InSbSe3 (Pnma): theory against experiment

Band gap. In the lab it is 0.92 eV (optical measurement). Calculations give 1.49 eV with HSE06+D3, 1.60 eV with G₀W₀@r2SCAN, by G0W0, as the ionisation rates use it, 1.64 eV with DD-RSH-CAM with spin-orbit coupling, 1.63 eV with HSE06, 0.83 eV with LDA, 0.85 eV with PBEsol+D3(BJ), 1.38 eV with HLE17, 1.53 eV with G0W0 with spin-orbit coupling, 1.73 eV with HISS, 1.16 eV with r2SCAN, 1.62 eV with DD-r2SCANH with spin-orbit coupling, 1.27 eV with r2SCAN+rVV10 and 0.86 eV with PBEsol.